Computed values

Task: estimate the PET-OMAD-S (machine-learned potential) result for Ta2CrN3 in P-6m2 (at 4 GPa).
Answer: atomic volume 9.7 Å³/atom

Task: estimate the DFT (r2SCAN) result for beta-HgS in F-43m.
Answer: atomic volume 26.2 Å³/atom
Experiment gives HgS (F-43m) a volume of 25.05 Å³/atom (diffraction).

Task: estimate the DFT (PBEsol) result for monoclinic Lu₃InN₄ in C2/c.
Answer: atomic volume 13.0 Å³/atom

Q: What does PET-MAD-S 1.6 (machine-learned potential) give for Hf2Ni2Al in P4/mbm?
A: The atomic volume is 15.8 Å³/atom.

Q: What does DFT (PBE) give for cubic Al₃GaAs₄ in P4̄3m ((111) in-plane biaxial strain of +4.5%)?
A: The atomic volume is 25.3 Å³/atom.

Task: estimate the DFT-LDA result for Sr2AlNbO6 in P4/mmm.
Answer: atomic volume 11.7 Å³/atom

Task: estimate the DFT (PBEsol) result for fct FePt.
Answer: atomic volume 13.4 Å³/atom
As measured, it has a volume of 13.70 Å³/atom (diffraction).

Q: What does PET-OMat-S (machine-learned potential) give for cubic Ni₂InSn in Fm3̄m ((001) in-plane biaxial strain of -2%)?
A: The atomic volume is 15.6 Å³/atom.

Task: estimate the rigid-ion Morse (force field) result for monoclinic TiSiO₄ in P2 (uniaxial strain ∥ [001]: -1.5%).
Answer: atomic volume 15.4 Å³/atom

Task: estimate the DFT (PBE) result for orthorhombic HfNb₂N₃ in Immm.
Answer: atomic volume 11.2 Å³/atom

Q: What does CHGNet 0.3.0 (machine-learned potential) give for BiSbO4 in Cmmm?
A: The atomic volume is 14.7 Å³/atom.
Experimentally, BiSbO4 (C2/c) has a volume of 12.86 Å³/atom (293 K, diffraction).

Task: estimate the DFT (PBEsol) result for rhombohedral In₅Cl₉ in R3̄c ((0001) in-plane biaxial strain of +2.4%).
Answer: atomic volume 27.9 Å³/atom
As measured, unstrained In5Cl9 (R-3c) has a volume of 28.01 Å³/atom (diffraction).

Task: estimate the DFT (PBEsol) result for Si3C in P3m1 (at 4.5 GPa).
Answer: atomic volume 13.9 Å³/atom

Task: estimate the EAM (force field) result for Ta3Ag in Pm-3m.
Answer: atomic volume 18.0 Å³/atom

Task: estimate the DFT (r2SCAN) result for wurtzite AlP ((112̄0) in-plane biaxial strain of -3.6%).
Answer: atomic volume 19.6 Å³/atom

Q: What does DFT (PBEsol) give for trigonal ZrTi₂N₃ in P3̄m1 ((0001) in-plane biaxial strain of +1.5%)?
A: The atomic volume is 10.3 Å³/atom.

Q: What does MACE-MPA-0 (machine-learned potential) give for tetragonal Sr₂FeTaO₆ in P4/mmm (uniaxial strain ∥ [100]: +1.5%)?
A: The atomic volume is 13.2 Å³/atom.
Experimentally, unstrained Sr2FeTaO6 (P21/c) has a volume of 12.57 Å³/atom (diffraction).

Q: What does DFT (PBE) give for delafossite CuInO2 in R-3m (+0.75% biaxial strain in the (11-20) plane)?
A: The atomic volume is 14.5 Å³/atom.
As measured, unstrained CuInO2 (R-3m) has a volume of 13.60 Å³/atom (diffraction).

Task: estimate the DFT (PBE) result for rhombohedral Hf₄ZrCN₄ in R3m ((0001) in-plane biaxial strain of +2%).
Answer: atomic volume 12.2 Å³/atom

Task: estimate the DFT (r2SCAN) result for trigonal Al₆NP₃Sb₂ in P3m1 (at 4.5 GPa).
Answer: atomic volume 20.3 Å³/atom

Q: What does DFT (PBEsol) give for monoclinic MgSnGe₂N₄ in Cm?
A: The atomic volume is 13.3 Å³/atom.

Task: estimate the DFT (PBE) result for rhombohedral NaSr₃BiO₆ in R3̄c (uniaxial strain ∥ [11̄00]: -1.2%).
Answer: atomic volume 15.8 Å³/atom

Q: What does rev-vdW-DF2 give for tetragonal MnPtSb in P4₂/mmc?
A: The atomic volume is 20.4 Å³/atom.
In the lab, MnPtSb (F-43m) shows a volume of 19.81 Å³/atom (diffraction).

Q: What does PET-OMat-S (machine-learned potential) give for δ3-MoN ((0001) in-plane biaxial strain of +1%)?
A: The atomic volume is 10.2 Å³/atom.
Measurements on unstrained MoN (P63mc) find a volume of 10.01 Å³/atom (diffraction).

Q: What does PET-MAD-S 1.6 (machine-learned potential) give for trigonal WMoN₂ in P3m1 ((0001) in-plane biaxial strain of +1.5%)?
A: The atomic volume is 10.3 Å³/atom.

Task: estimate the DFT (PBEsol) result for β-MoSi2 in P6222.
Answer: atomic volume 13.3 Å³/atom
When MoSi2 (I4/mmm) is measured, the volume is 13.42 Å³/atom (diffraction).

Task: estimate the DFT (PBE) result for rhombohedral FeNiSi₂O₆ in R3̄ ((0001) in-plane biaxial strain of +1%).
Answer: atomic volume 11.0 Å³/atom

Task: estimate the DFT (PBE) result for hexagonal TaCrAlC in P6₃mc.
Answer: atomic volume 12.9 Å³/atom

Q: What does DFT (PBEsol) give for orthorhombic MoCoSi in Amm2 (uniaxial strain ∥ [001]: +0.5%)?
A: The atomic volume is 12.0 Å³/atom.

Q: What does PBE+U give for Ba3Cr2Si4O14 in C2?
A: The atomic volume is 13.7 Å³/atom.

Q: What does DFT (PBE) give for hexagonal AlZn in P6̄m2?
A: The atomic volume is 16.1 Å³/atom.

Q: What does PBE+U give for Sr2TiTaO6 in P4/mmm?
A: The atomic volume is 12.9 Å³/atom.